DFT results

We ran MACE-MPA-0 (machine-learned potential) on Fe<sub>2</sub>CoPtNi<sub>4</sub> in Pmm2 ([010] axis strained uniaxially by +1.5%) and found that its volume is 12 A^3/atom.

When ScGa<sub>3</sub>Al<sub>2</sub>N<sub>6</sub> in P3m1 is calculated with r2SCAN, the volume is 12 A^3/atom.

We ran SevenNet-l3i5 (machine-learned potential) on GeSi2 in C2/m (-1.5% uniaxial strain along [100]) and found that its volume is 21 A^3/atom.

We ran PBEsol on Ni2HfTiO6 in R3 (-1.6% biaxial strain in the (0001) plane) and found that its volume is 10 A^3/atom.

When TaW<sub>2</sub> in Fmmm is calculated with MACE-MPA-0 (machine-learned potential), the volume is 17 A^3/atom.

When RbNbF3 in Pm-3m (at 16 GPa) is calculated with PBE, the volume is 14 A^3/atom.

We ran PET-MAD-S 1.6 (machine-learned potential) on δ-TaN in Fm-3m and found that its volume is 11 A^3/atom. As measured, TaN (P6/mmm) has a volume of 11.28 Å³/atom (diffraction).

When α-PbO in P4/nmm is calculated with LDA, the volume is 19 A^3/atom. When PbO (P4/nmm) is measured, the volume is 19.64 Å³/atom (diffraction).

When orthorhombic WTe<sub>2</sub> ([010] axis strained uniaxially by -2%) is calculated with r2SCAN+D3(BJ), the volume is 26 A^3/atom.

When cubic SrTiO<sub>3</sub> in Pm-3m ((111) biaxial strain, ε = -3%) is calculated with rigid-ion Morse (force field), the volume is 12 A^3/atom. Measurements on unstrained SrTiO3 (Pm-3m) find a volume of 11.91 Å³/atom (diffraction).

We ran r2SCAN on tetragonal CsO2 in I4/mmm (+1% biaxial strain in the (001) plane) and found that its volume is 23 A^3/atom. Experimentally, unstrained CsO2 (I4/mmm) has a volume of 24.55 Å³/atom (diffraction).

When La2TiRuO6 in P4/mmm is calculated with LDA, the volume is 12 A^3/atom.

We ran PBEsol on Fe<sub>5</sub>B<sub>2</sub>P in I4/mcm ((001) biaxial strain, ε = +4.5%) and found that its volume is 10 A^3/atom. As measured, unstrained Fe5B2P (I4/mcm) has a volume of 9.70 Å³/atom (diffraction).

We ran LDA on KAgPdBr<sub>4</sub> in Pmmm and found that its volume is 27 A^3/atom.

When 3R-WS2 in R3m (-1% biaxial strain in the (10-10) plane) is calculated with GFN1-xTB (tight binding), the volume is 17 A^3/atom. Experiment gives unstrained WS2 (R3m) a volume of 17.74 Å³/atom (diffraction).

We ran PBE+U on Mn<sub>3</sub>B<sub>2</sub>HfO<sub>8</sub> in Pmc2<sub>1</sub> and found that its volume is 11 A^3/atom.

We ran PET-OMat-S (machine-learned potential) on Mn2PBr in Cm (remark: doubtful: it relaxed to a cell whose proportions differ from the given one's by over 8%) and found that its volume is 18 A^3/atom.

When ZrNbC<sub>2</sub> in R-3m is calculated with PBE, the volume is 12 A^3/atom.

We ran PBE on ordered In<sub>0.5</sub>Ga<sub>0.5</sub>Sb in P3m1 ([1-100] axis strained uniaxially by +3%) and found that its volume is 34 A^3/atom.

When rock-salt PbSe is calculated with rSCAN, the volume is 29 A^3/atom. In the lab, it shows a volume of 28.71 Å³/atom (diffraction).

We ran PET-OMat-S (machine-learned potential) on Mg<sub>3</sub>Se<sub>2</sub>Te in P3m1 and found that its volume is 29 A^3/atom.

When rock-salt ScN in Fm-3m is calculated with rev-vdW-DF2, the volume is 11 A^3/atom. When it is measured, the volume is 10.94 Å³/atom (diffraction).

When Cd2AsCl in P3m1 (at 6 GPa) is calculated with r2SCAN+D3(BJ), the volume is 24 A^3/atom.

We ran PBE on rock-salt VN and found that its volume is 9 A^3/atom. Experimentally, it has a volume of 8.77 Å³/atom (diffraction).

When TiMo in Pm-3m is calculated with PBE, the volume is 16 A^3/atom.

When SnHfSiO6 in P2 (-1% biaxial strain in the (001) plane) is calculated with MACE-MPA-0 (machine-learned potential), the volume is 20 A^3/atom.

We ran SevenNet-0 (machine-learned potential) on LiMg<sub>5</sub>O<sub>3</sub>F<sub>5</sub> in R3m and found that its volume is 11 A^3/atom.

We ran CHGNet 0.3.0+D3(BJ) (machine-learned potential) on PbZrO<sub>3</sub> in Amm2 ((001) biaxial strain, ε = -1.6%) and found that its volume is 15 A^3/atom. Measurements on unstrained PbZrO3 (Amm2) find a volume of 14.36 Å³/atom (diffraction).

When B<sub>3</sub>Al<sub>3</sub>PSb<sub>5</sub> in P3m1 is calculated with LDA, the volume is 21 A^3/atom.

When TaNb<sub>2</sub>N<sub>3</sub> in P-6m2 ([11-20] axis strained uniaxially by +1%) is calculated with MACE-MPA-0 (machine-learned potential), the volume is 11 A^3/atom.

When cubic double perovskite Ba<sub>2</sub>YTaO<sub>6</sub> ([110] axis strained uniaxially by -1%) is calculated with PET-OMat-S (machine-learned potential), the volume is 15 A^3/atom.

We ran PBE on AlTaO4 in P-4m2 and found that its volume is 10 A^3/atom. Experimentally, AlTaO4 (C2/m) has a volume of 11.73 Å³/atom (diffraction).